Simulation summary

Crystal, Space group, Case, Method, Remark, Result, experiment
tetragonal Sr2HfTiO6, I4/m, uniaxial strain ∥ [110]: -1%, DFT-PBE, doubtful, mean electron effective mass 0.82 m_e, -
tetragonal Co2GaAl, P4/mmm, -0.8% isotropic strain within the (100) plane, PET-MAD-S 1.6 (machine-learned potential), -, volume 11.2 Å³/atom, -
Au7Ag3Sn2Bi3, P3m1, at 6 GPa, TPSS, -, density of states within about 0.4 eV of the Fermi level 0.338 states/eV per atom, -
cubic Mn3SnN, Pm-3m, keeping the Mn3GaN lattice, DFT-PBEsol, -, mean distance to the nearest neighbour 2.016 Å; mean distance from the Sn site to its 12 nearest neighbours 2.633 Å, -
MgZnO2, Pmn21, at 10 GPa, GW (G₀W₀@PBE), -, calculated band gap 3.84 eV, "Mg0.5Zn0.5O (alloy): band gap = 4.5 eV (film, metastable solid solution)"
TiSiO4, P21, on the lattice of SiGeO4, DFT-PBE, doubtful, mean electron effective mass 4.72 m_e, -
orthorhombic Lu3La3Ga2O10, Fmm2, -, MACE-MPA-0 (machine-learned potential), without LO-TO splitting, highest zone-center phonon frequency 615 cm-1, -
rhombohedral Sc2SrSnO6, R3, -, DFT-PBE, -, mean electron effective mass 0.54 m_e, -
cubic IrCo3, Pm-3m, keeping the TaCo3 lattice, DFT-PBEsol, doubtful; without LO-TO splitting, highest zone-center phonon frequency 211 cm-1, -
monoclinic Zr3Ge3N8, C2, -, DFT-r2SCAN, -, shortest distance from Zr to its first shell of neighbours 2.019 Å; longest distance from Zr to its first shell of neighbours 2.189 Å, -
alpha-Sn, Fd-3m, -, PBE+D3(BJ), -, shear modulus (Hill average) 21.74 GPa; Young's modulus (Hill average) 54.64 GPa; elastic constant C11 57.91 GPa; elastic constant C12 27.19 GPa; elastic constant C44 27.43 GPa; Poisson's ratio (Hill average) 0.257, "C11 = 69.1 GPa (α (diamond cubic)), C12 = 29.3 GPa (inelastic neutron scattering), C44 = 36.2 GPa (semiconducting form); Sn (I41/amd): Poisson's ratio = 0.36; Sn (tetragonal, I41/amd): shear modulus = 18 GPa (298 K), Young's modulus = 54.3 GPa (polycrystal)"
CsBa2PI2, P-6m2, +2.25% shear strain between [0001] and [11-20], PBE+D3, -, lowest optical phonon at the zone centre (negative if imaginary) 31.48 cm⁻¹, -